| crystal | symmetry | case | method | result | experiment |
|---|---|---|---|---|---|
| CuGeInS4 | I-4 | Si substituting for In, 1 out of 5 | GGA-PBE | computed max. energy gap near E_F 1.018 eV; computed highest occupied to lowest unoccupied eigenvalue gap 0.000 eV | - |
| MgScGaO4 | Imma | neutral O vacancy (next to 2 Ga, 1 Mg and 1 Sc), 28-atom cell | vdW-DF2 | computed max. energy gap near E_F 2.436 eV; computed highest occupied to lowest unoccupied eigenvalue gap 2.436 eV | - |
| HfS3TeZr | - | neutral S-on-Te antisite defect in a sheet, 36-atom supercell | HSE06 hybrid DFT | computed max. energy gap near E_F 0.856 eV; computed highest occupied to lowest unoccupied eigenvalue gap 0.856 eV | - |
| 15R-carborundum | - | neutral Si-on-C antisite defect (site 3 of 5), 40-atom supercell | GGA-PBE | computed max. energy gap near E_F 0.604 eV; computed highest occupied to lowest unoccupied eigenvalue gap 0.604 eV | undoped SiC (15R, R3m): band gap 3.0 eV (indirect) |
| CsO2Y | P63/mmc | neutral O monovacancy, 32-atom supercell | GGA-PBE | computed max. energy gap near E_F 2.510 eV; computed highest occupied to lowest unoccupied eigenvalue gap 0.000 eV | - |
| Al2GaN3 | Cmc21 | - | PBE0@PBE | computed max. energy gap near E_F 5.075 eV; computed highest occupied to lowest unoccupied eigenvalue gap 5.075 eV | Al2GaN3 (alloy, P63mc): band gap 4.87 eV (film, optical transmittance and reflectance) |
| CdS2Se2Zn3 | P3m1 | neutral Zn monovacancy (next to 4 Se), 32-atom supercell | DFT-LDA | computed max. energy gap near E_F 1.000 eV; computed highest occupied to lowest unoccupied eigenvalue gap 0.000 eV | - |
| alpha-quartz SiO2 | P3121 | - | r2SCAN meta-GGA | computed max. energy gap near E_F 6.387 eV; computed highest occupied to lowest unoccupied eigenvalue gap 6.387 eV | band gap 9.0 eV (quartz, approximate) |
| AsGa3InP3 | P1 | neutral In self-interstitial, 32-atom supercell | GGA-PBEsol | computed max. energy gap near E_F 0.697 eV; computed highest occupied to lowest unoccupied eigenvalue gap 0.000 eV | - |
| Mg2O3Zn | P2/m | neutral O monovacancy (site 3 of 4), 24-atom supercell | mBJ | computed max. energy gap near E_F 3.104 eV; computed highest occupied to lowest unoccupied eigenvalue gap 3.104 eV | - |
| In6S2Se3Te | - | free-standing 2D crystal | HSE06@PBE | computed max. energy gap near E_F 2.485 eV; computed highest occupied to lowest unoccupied eigenvalue gap 2.485 eV | - |
| bismuth indate | R32 | - | HSE06@PBE | computed max. energy gap near E_F 2.824 eV; computed highest occupied to lowest unoccupied eigenvalue gap 2.824 eV | - |
| LiNaNb2O6 | R3 | - | BLYP | computed max. energy gap near E_F 3.268 eV; computed highest occupied to lowest unoccupied eigenvalue gap 3.268 eV | - |
| NaNbS2 | P63/mmc | Li substituting for Na, 1 out of 8 | HSE06@PBE | computed max. energy gap near E_F 1.031 eV; computed highest occupied to lowest unoccupied eigenvalue gap 1.031 eV | - |
| wurtzite zinc monosulfide | P63mc | neutral O interstitial, 36-atom supercell | PBE+D4 | computed max. energy gap near E_F 2.227 eV; computed highest occupied to lowest unoccupied eigenvalue gap 2.227 eV | undoped ZnS (2H, P63mc): band gap 3.91 eV (2 K, gap at Gamma) |
| ClCuFH | R3m | at a (0001) biaxial strain of -1%, indices referred to the ordered structure's axes | PBE0 | computed max. energy gap near E_F 3.719 eV; computed highest occupied to lowest unoccupied eigenvalue gap 3.719 eV | - |
| Al2LaO6Y | R32 | Ba substituting for Y, 1 out of 4 | mBJ | computed max. energy gap near E_F 4.577 eV; computed highest occupied to lowest unoccupied eigenvalue gap 0.000 eV | - |
| Al2GaInO6 | R3 | - | HSE06@PBE | computed max. energy gap near E_F 4.614 eV; computed highest occupied to lowest unoccupied eigenvalue gap 4.614 eV | - |
| GeO5SrTi | P21/c | neutral O monovacancy (site 4 of 5), 32-atom supercell | HSE06+D3(BJ)-ATM | computed max. energy gap near E_F 3.696 eV; computed highest occupied to lowest unoccupied eigenvalue gap 0.438 eV; net μ_spin per cell 2 μB; max. atomic spin moment m_s 0.603 μB | - |
| tungsten(IV) selenide | - | Nb substituting for W in a sheet, 25% Nb substitution | revPBE | computed max. energy gap near E_F 1.373 eV; computed highest occupied to lowest unoccupied eigenvalue gap 0.000 eV | - |
| MnN2O6 | Pa-3 | - | GGA-PBEsol | computed max. energy gap near E_F 1.267 eV; computed highest occupied to lowest unoccupied eigenvalue gap 1.267 eV | - |
| trigonal caesium antimony bromide | - | Mg substituting for Sb, 16.7% Mg substitution | revPBE+D3(BJ) | computed max. energy gap near E_F 2.205 eV; computed highest occupied to lowest unoccupied eigenvalue gap 0.000 eV | undoped Cs3Sb2Br9 (layered vacancy-ordered perovskite, P-3m1): optical gap 2.5 eV (powder, UV-vis reflectance) |
| Mg2S3SeZn2 | Cm | Ga substituting for Zn (site 2 of 2), +1.6% biaxial strain in the (10-10) plane (indexed on the ordered cell), 12.5% Ga doping | HSE06 hybrid DFT | computed max. energy gap near E_F 1.819 eV; computed highest occupied to lowest unoccupied eigenvalue gap 0.000 eV | - |
| beta-AlGaO3 | C2/m | Zn substituting for Al, 25% Zn | r2SCAN+D4 | computed max. energy gap near E_F 3.730 eV; computed highest occupied to lowest unoccupied eigenvalue gap 0.000 eV | AlGaO3 (alloy, R-3c): band gap 6.45 eV (film, XPS energy-loss onset) |